Simulation summary

PBEsol gives Hg3S2Se (space group R3m, No. 160) a wavenumber of the lowest-lying optical phonon at the Brillouin zone centre (negative if imaginary) of 15.83 cm-1, an average κL at room temperature of 0.812 W m-1 K-1, a κL perpendicular to c at room temperature of 0.844 W m-1 K-1, a c-axis lattice thermal conductivity at room temperature of 0.748 W m-1 K-1 and an average lattice thermal conductivity of the isotopically pure crystal at room temperature of 0.814 W m-1 K-1.

SevenNet-0 (machine-learned potential) gives Ba2H3Cl (space group P-3m1, No. 164) a heat of formation of -1.1 eV per atom.

SOGGA predicts that YFe2Ga2C (space group P4/mmm, No. 123) (-3% biaxial strain in the (001) plane) has a computed bandgap energy of 0.0 eV.

PBEsol predicts that BaSc2Zn2 (space group Cmmm, No. 65) has an electronic density of states near the Fermi level (within about 0.2 eV) of 1.432 states/eV per atom, a shear modulus (VRH average) of 13.65 GPa, a VRH-averaged elastic modulus E of 35.98 GPa, a polycrystalline Poisson's ratio ν (Hill average) of 0.318, a longitudinal wave velocity of the polycrystalline aggregate of 3.321 km s⁻¹ and an isotropic aggregate VS of 1.716 km s⁻¹.

PBEsol predicts that Sr2HFCl2 (space group P-4m2, No. 115) has a static dielectric constant ε0 of 9.

PET-OMat-S (machine-learned potential) predicts that InTaO4 (space group Cmmm, No. 65) has a volume per atom of 13 Å³/atom. As measured, InTaO4 (P2/c) has a volume of 11.98 Å³/atom (diffraction).

AM05 gives TaPt3 (space group Fmmm, No. 69) an electronic density of states near the Fermi level (within about 0.4 eV) of 0.447 states/eV per atom.

r2SCAN predicts that In5P4As (space group Imm2) has an effective mass of electrons of 0.06 mₑ.

HSE06 predicts that K2Ca2BiAs (space group P4mm) (remark: doubtful: it includes the strain energy of another functional's geometry) has an energy of mixing ΔE_mix (reference states: KCaAs and KCaBi, both in space group P4/nmm) of 14.20 meV atom⁻¹.

r2SCAN predicts that MgPt6Al (space group P4/mmm) has an electronic density of states near the Fermi level (within about 0.2 eV) of 0.683 states/eV per atom.

SevenNet-l3i5 (machine-learned potential) predicts that LuAlSi2 (space group P-3m1, No. 164) has a shear modulus (VRH average) of 16.41 GPa, a VRH-averaged elastic modulus E of 46.26 GPa, an elastic tensor component C11 of 110.0 GPa, an elastic tensor component C12 of 86.99 GPa, an elastic tensor component C13 of 69.65 GPa and an elastic tensor component C33 of 98.57 GPa.

HISS gives MgHg6Te7 (space group R3m, No. 160) a computed minimum direct band gap of 0.494 eV.